crystal	symmetry	theory	average volume per atom [Å3/atom]	measured
cubic La6PbBiO2	#225	r²SCAN	26.2	-
monoclinic Hf3SnO8	#3	HSE06	12.2	-
tetragonal Re2BeAlSi2	#99	r²SCAN	12.7	-
triclinic Hg2MoO4·H2O	#2	r²SCAN+D4	14.5	-
B2O3	Fdd2	r²SCAN	10.7	B2O3 (P3121): volume = 9.05 Å³/atom (diffraction)
cubic perovskite CsGeCl3	-	r²SCAN+rVV10	28.7	-
monoclinic Ca3UO6	#14	r²SCAN	14.1	Ca3UO6 (P21): volume = 14.16 Å³/atom (diffraction)
orthorhombic CaB2C4	#38	r²SCAN	11.3	-